DFT results

* HfO₈Si₂Sn (I4̄m2, tetragonal): DFT (LDA) calculated minimum vertical band gap 2.619 eV
* LiO₆Ru₂Sc (I4̄2m, tetragonal): DFT-PBEsol atomic volume 10.7 Å³/atom
* GaN₅Sc₂Y₂ (R3m, rhombohedral): PET-OMAD-S (machine-learned potential) bulk modulus B 185 GPa
* Zn3STe2 (I4/mmm): DFT (LDA) atomic volume 20.6 Å³/atom
* HfN₆NbZr₄ (Cm, monoclinic), +3% biaxial strain in the (001) plane: LAK electronic DOS in a window of about ±0.4 eV centered on the Fermi energy 0.360 states/eV per atom
* CaMoO₆Zr (P312, trigonal): DFT-PBE atomic volume 13.9 Å³/atom
* Al₃Co₂Cu (C2/m, monoclinic), -1.2% biaxial strain in the (001) plane: PET-OMat-S (machine-learned potential) elastic strain energy 2.782 meV/atom, mean in-plane normal stress in the tension-positive convention -2.983 GPa
* AlGe (Cmmm, orthorhombic): DFT-PBEsol electronic DOS in a window of about ±0.2 eV centered on the Fermi energy 0.438 states/eV per atom, Fermi-surface average of vF 13.79 10⁵ m/s
* Mo₂NbReS₈ (P3m1, trigonal): SevenNet-l3i5 (machine-learned potential) (remark: doubtful: it includes the strain energy of another functional's geometry) enthalpy of formation -0.74 eV atom⁻¹
* CaO₆SrZr₂ (P4/mmm, tetragonal): TPSS calculated bandgap 3.42 eV
* AlBiLaO₆Sc (R3, rhombohedral): GW (G0W0 from PBE) calculated minimum vertical band gap 3.761 eV
* In2GaAlO6 (P-6m2): PBE+D3(BJ)-ATM bulk modulus B 182 GPa
* zinc telluride (P6₃mc, hexagonal): DFT-PBEsol atomic volume 27.8 Å³/atom; vs experimental value: ZnTe (F-43m): volume 28.22 Å³/atom (diffraction)
* N₂O₃Zr₃ (Cmc2₁, orthorhombic): AM05 conduction-band effective mass 1.17 m_0
* C₂CrMn (Amm2, orthorhombic): PET-OMat-S (machine-learned potential) atomic volume 7.9 Å³/atom
* NbP₂Ta (Imm2, orthorhombic), -0.5% uniaxial strain along [010]: MACE-MPA-0 (machine-learned potential) elastic strain energy 0.372 meV/atom, applied uniaxial stress (σ > 0 for tension) -1.544 GPa
* CoTaW (P3m1, trigonal): DFT-PBEsol electronic DOS in a window of about ±0.2 eV centered on the Fermi energy 1.183 states/eV per atom, Fermi-surface average of vF 3.008 10⁵ m/s, spin polarisation near the Fermi level -13.14 %, maximum local spin moment 0.822 μB
* PbSe₃Si (R3m, rhombohedral): DFT-PBE electronic DOS in a window of about ±0.2 eV centered on the Fermi energy 0.230 states/eV per atom
* AgW (Pm3̄m, cubic), at 8 GPa: rev-vdW-DF2 electronic DOS in a window of about ±0.2 eV centered on the Fermi energy 1.209 states/eV per atom, Fermi-surface average of vF 3.954 10⁵ m/s
* Li2Ga2SeTe3 (Fmm2): PW91 (remark: doubtful: it includes the strain energy of another functional's geometry) enthalpy of formation -0.58 eV atom⁻¹
* Ta3Au (Pm-3n), on the lattice of V3Au: DFT-PBEsol mean NN distance 2.484 Å, average distance from the Ta site to its 14 nearest neighbors 2.804 Å
* AlBNP (P3m1, trigonal), at 5 GPa: PET-OMAD-S+D3(BJ) (machine-learned potential) bulk modulus B 192 GPa
* GeN₈Si₂Sn₃ (Imm2, orthorhombic), +3.38% shear strain between [001] and [010]: DFT-PBEsol mean NN distance 1.947 Å, shortest bond length from Sn to its first coordination sphere 2.015 Å, distance from Sn to its farthest first-shell neighbor 2.167 Å
* CaCl₄Mg, 2D sheet: DFT-HSE06 CBM depth below vacuum 2.29 eV
* 4H-zinc monosulfide: DFT-PBEsol atomic volume 19.2 Å³/atom; vs experimental value: volume 19.81 Å³/atom (4-layer polytype, diffraction)
* K2CaC2O6 (R-3m): DFT-r2SCAN (remark: doubtful) hole conductivity effective mass (directional harmonic mean) 2.293 m_0
* Ag₁₄Mn₂O₉ (P3, trigonal): PBE+U unit-cell parameter a 7.336 Å, unit cell dimension c 8.782 Å
* Ge₄Li₉ (P6₃/mmc, hexagonal), +1.12% shear strain between [1-100] and [11-20]: PET-OMAD-S (machine-learned potential) elastic strain energy 0.120 meV/atom, shear stress τ 0.235 GPa
* Mg₃O₄Zn (Cmmm, orthorhombic), +2.4% biaxial strain in the (001) plane: AM05 elastic strain energy 11.52 meV/atom, mean in-plane normal stress in the tension-positive convention 7.883 GPa
* Co₂FeNi₂Ru (Pm, monoclinic), +1% uniaxial strain along [010]: DFT-PBE atomic volume 11.6 Å³/atom
* BiGeSbSe₄ (I4̄m2, tetragonal): PET-OMAD-S (machine-learned potential) (remark: without LO-TO splitting) highest optical phonon frequency at Γ 142 1/cm
* LaLuCO (R3m), +3% uniaxial strain along [0001], other dimensions held: SevenNet-0 (machine-learned potential) lowest zone-centre optic mode frequency (negative when imaginary) 79.78 1/cm